Experimentally, BAs (F-43m) has a volume of 13.63 Å³/atom (diffraction). cubic BAs (F-43m) was studied in DFT-LDA, where its volume equals 13.4 Å³/atom.
Within SCAN, tetragonal Co9NbTaTi (#99) is found to have a volume of 11.4 Å³/atom.
TiVCN (P3m1) was studied in GGA-PBEsol, where its volume equals 9.3 Å³/atom.
As measured, unstrained Ta3AlC2 (P63/mmc) has a volume of 13.32 Å³/atom (293 K, diffraction). Ta3AlC2 (P63/mmc) (+2% uniaxial strain along [1-100]) was studied in PET-MAD-S 1.6 (machine-learned potential), where its volume equals 13.2 Å³/atom.
Within GGA-PBEsol, CuAu-ordered GaAlN2 (P-4m2) is found to have a volume of 10.9 Å³/atom.
trigonal ordered MoSe1.5Te0.5 (#156) (-0.75% [0001] uniaxial strain) was studied in PET-MAD-S 1.6+D3(BJ) (machine-learned potential), where its volume equals 21.7 Å³/atom.
tetragonal TiSnBa2O6 (#123) (initial symmetry P4/mmm) was studied in MACE-MPA-0 (machine-learned potential), where its volume equals 13.8 Å³/atom.
In the lab, MgS (Fm-3m) shows a volume of 17.61 Å³/atom (diffraction). Within GGA-PBEsol, wurtzite MgS (P63mc) is found to have a volume of 22.5 Å³/atom.